First-principles data

trigonal MnTiBr4 (P-3m1, #164), double counting: following, kelvin: 600; PBEsol+DMFT at 600 K; magnetic ions' share of the states at the poorer edge of that gap 91 %
ThTiI6 (R3); r2SCAN+rVV10 (remark: the magnetic order is undecided); largest atomic moment 1.57 μB; magnetisation 0.00 T; lead of parallel spins over the best other order 0.0 meV per magnetic atom
BaSnF6 (R-3); r2SCAN+rVV10; density 5.41 g/cm³; energy above competing phases -121 meV/atom; cohesive energy 4.80 eV/atom
NdO5H7 (Pnma); a learned potential, on a structure that the potential relaxed and DFT didn't; volume by a learned potential, on a structure that it relaxed and DFT didn't 8.31 Å³ per atom; formation energy by a learned potential, on a structure that it relaxed and DFT didn't -1.641 eV per atom; energy above rivals by a learned potential, on a structure that it relaxed and DFT didn't 23 meV per atom
PaCo2Si2 (I4/mmm); DFT (PBE); magnetic moment 0.24 μB per atom
orthorhombic BaTiSe3 (Cmc2_1, #36); DFT (r2SCAN); formation energy -1.76 eV per atom
Cs2NaVS4 (Fddd); r2SCAN+rVV10; formation energy -1.35 eV per atom
LaCoO3 (R3m); r2SCAN+U; formation energy -2.30 eV per atom; vs measured: LaCoO3 (R-3c): formation enthalpy = -1232 kJ/mol (powder, 298.15 K, acid solution calorimetry)
Zr2NiP (P21/m); DFT (r2SCAN); volume 16.7 Å³ per atom
orthorhombic K2PdP2 (Cmcm, #63); hybrid DFT (HSE06); calculated band gap 1.81 eV
orthorhombic Ti5Al2 (Cmmm, #65); DFT (r2SCAN); calculated band gap 0.00 eV
TmAgF4 (P4/nbm); DFT (r2SCAN); formation energy -3.39 eV per atom
rhombohedral Ag4TiTa3O12 (R-3, #148); DFT (r2SCAN); volume 11.8 Å³ per atom
orthorhombic V2O3F (Cmcm, #63); r2SCAN+U+rVV10; volume 10.4 Å³ per atom
trigonal TlScMo2O8 (P-3m1, #164); r2SCANh; formation energy -2.38 eV per atom
K2NbTlPo4 (I-42m); r2SCAN+rVV10; volume 38.7 Å³ per atom